Computed values

## orthorhombic PaO(BO3) (Pmma, #51)
r2SCAN+rVV10 results
D_calc: 5.56 g cm⁻³
formation energy with respect to competing phases: 36 meV atom⁻¹
cohesive energy per atom: 7.40 eV atom⁻¹

## tetragonal W2Be (I4/mcm, #140)
r2SCAN meta-GGA results
D_calc: 16.00 g cm⁻³
cohesive energy per atom: 6.68 eV atom⁻¹
density of states at the Fermi energy: 0.305 per eV per atom

## monoclinic TiV2MoO10 (P21, #4)
G0W0 with the Bethe-Salpeter equation (from r2SCAN) results
remark: estimated for the indirect exciton, with the direct one at 3.08 eV
calculated optical bandgap at the G0W0/BSE level: 2.90 eV

## Y4Hf5N10 (Cm)
r2SCAN meta-GGA results
D_calc: 8.99 g cm⁻³
formation energy with respect to competing phases: 44 meV atom⁻¹
cohesive energy per atom: 6.99 eV atom⁻¹
density of states at the Fermi energy: 0.18 per eV per atom

## rhombohedral Ba4Zn4Ge19 (R3c, #161)
SCAN results
D_calc: 5.87 g cm⁻³

## alpha-NbPd3
r2SCAN meta-GGA results
heat of formation: -0.44 eV atom⁻¹

## Ta3AlN (Cmcm), (130) surface
r2SCAN meta-GGA results
work function: 4.22 eV

## BaCu2Se2 (I4/mmm)
HSE06 hybrid DFT results
calculated energy gap: 1.22 eV
lab value: BaCu2Se2 (Pnma): band gap 1.63 eV (diffuse reflectance)